DFT results

- Ir2PtSn3 (space group P63/mcm): r²SCAN bulk elastic modulus 162 GPa
- ordered SiTe0.25Se1.75 (space group P2): r²SCAN bulk elastic modulus 23 GPa
- TaPt5Be (space group P4/mmm): r²SCAN bulk elastic modulus 249 GPa
- Ba2Gd2Co6B6Br (space group I4/mmm): r²SCAN bulk elastic modulus 102 GPa
- RbLi2Sc3O6 (space group P-3m1): r²SCAN+rVV10 bulk elastic modulus 116 GPa
- Ba3Ru2O9 (space group Cmcm): r²SCAN bulk elastic modulus 65 GPa
- Nd2SmPa3O12 (space group P-3m1): r²SCAN bulk elastic modulus 197 GPa
- LaIr2Ge2 (space group I4/mmm): r²SCAN bulk elastic modulus 143 GPa
- Hf2In2N (space group P-6m2): r²SCAN bulk elastic modulus 112 GPa
- ordered Cs0.5Rb0.5SnI3 (space group Pmn21): r²SCAN+rVV10 bulk elastic modulus 15 GPa
- SrY4Si3O13 (space group P21/m): r²SCAN bulk elastic modulus 120 GPa
- CaY3BiSi3O13 (space group P-3): r²SCAN bulk elastic modulus 135 GPa
- Sr3MgCdAs2Se2 (space group R3m): r²SCAN+rVV10 bulk elastic modulus 51 GPa
- BaWS4 (space group P21/c): r²SCAN bulk elastic modulus 21 GPa
- Nb4WSiB2 (space group I4/mcm): r²SCAN bulk elastic modulus 250 GPa
- hexagonal BiPO4 (space group P3121): r²SCAN bulk elastic modulus 64 GPa; vs measured: BiPO4 (P21/c): bulk modulus = 117 GPa (high-pressure powder X-ray diffraction)
- Mg2Sn3O8 (space group R-3m): r²SCAN bulk elastic modulus 130 GPa
- AlZr6N4 (space group Cmcm): r²SCAN bulk elastic modulus 189 GPa
- Tc9Al10Ge8 (space group I4mm): r²SCAN bulk elastic modulus 188 GPa
- Rb2RuBr6 (space group Fm-3m): r²SCAN+rVV10 bulk elastic modulus 18 GPa
- BaTh2W6Si6C3 (space group Cmmm): r²SCAN bulk elastic modulus 193 GPa
- BaCuAu (space group P63/mmc): r²SCAN bulk elastic modulus 50 GPa
- Hf2CS2 (space group P-3m1): r²SCAN+rVV10 bulk elastic modulus 61 GPa
- LiPtSc6I12 (space group R-3): r²SCAN+rVV10 bulk elastic modulus 25 GPa